Simulation summary

PBEsol predicts that Al6N3P2As [Pmm2] has an E_f of -0.54 eV atom⁻¹.
evGW@r2SCAN predicts that okayamalite (Ca2B2SiO7) (-2% uniaxial strain along [100]) has a calculated band gap of 9.42 eV.
r2SCAN+rVV10 predicts that NbCu4 [R-3m] (remark: doubtful: it includes the strain energy of another functional's geometry) has an E_f of 0.16 eV atom⁻¹.
LAK gives BaPtN [P42/mmc] an E_f of -0.84 eV atom⁻¹.
HSE06 gives ordered BaZn0.5Cd0.5 [Imm2] an E_f of -0.17 eV atom⁻¹.
PBEsol gives MoRu4Co3 [Cmm2] an E_f of 0.06 eV atom⁻¹.
PET-OMat-S (machine-learned potential) gives NaNi2In2 [C2/m] an E_f of 0.00 eV atom⁻¹.
PBEsol gives Cu2HgSiS2TeSe [P1] (-4.5% biaxial strain in the (001) plane, other dimensions held) an effective mass of electrons of 0.13 mₑ.
r2SCAN+rVV10 predicts that Mg5ZnSTe5 [P3m1] has an atomic volume of 30.5 A^3/atom.
SG4 predicts that KVSe2 [P63/mmc] (remark: doubtful) has a relative permittivity εr (electronic contribution, averaged over directions) of 14.73 and an orientationally averaged refractive index in the long-wavelength limit of 3.838.
r²SCAN predicts that Cu3In2 [P-3m1] has an E_f of -0.01 eV atom⁻¹.
PBEsol gives B3Al5As3Bi5 [R3m] a DOS within ~0.4 eV of EF of 0.158 states/eV per atom.
sX-LDA gives ZrRhPdCu [Pmmm] a DOS within ~0.2 eV of EF of 0.192 states/eV per atom.
In experiments on Ti (P63/mmc), the bulk modulus is 110 GPa (commercial purity). EAM (force field) gives fcc Ti a bulk modulus B of 98 GPa.
PBEsol predicts that CaPtAl4Ge2 [R-3m] has a calculated band gap of 0.00 eV.
PBEsol predicts that PdAu2In4 [R-3m] has a calculated band gap of 0.00 eV.
As measured, C2H7NS (Cc) has a volume of 9.54 Å³/atom (193 K, diffraction). r2SCAN+rVV10 predicts that C2H7NS [Cc] has an atomic volume of 9.3 A^3/atom.
rev-vdW-DF2 predicts that HfRuCl6 [P-31m] has a polycrystalline shear modulus in the Voigt-Reuss-Hill approximation of 8.80 GPa, an E_Hill of 22.19 GPa, a single-crystal elastic constant C11 of 22.16 GPa, a single-crystal elastic constant C12 of 5.31 GPa and a single-crystal elastic constant C13 of 6.61 GPa.
r²SCAN predicts that MgCu2SiTe4 [Amm2] (on the lattice of MgCu2GeTe4) has a mean nearest-neighbor separation of 2.577 Å and a mean distance between the silicon site and the 4 closest atoms of 2.656 Å.
HSE06 gives Rb3FeH6 [Fm-3m] an atomic volume of 16.0 A^3/atom.
HSE06 gives ScPtNiGa [P63mc] a DOS within ~0.2 eV of EF of 0.501 states/eV per atom.
PBEsol predicts that Pd2AuCuSn4 [P-3m1] has an atomic volume of 19.9 A^3/atom.
PBEsol predicts that Pb4Zn3Se7 [R3m] has an atomic volume of 23.7 A^3/atom.
r2SCAN+rVV10 gives C6H18F2N2Pd [C2/m] an atomic volume of 7.5 A^3/atom.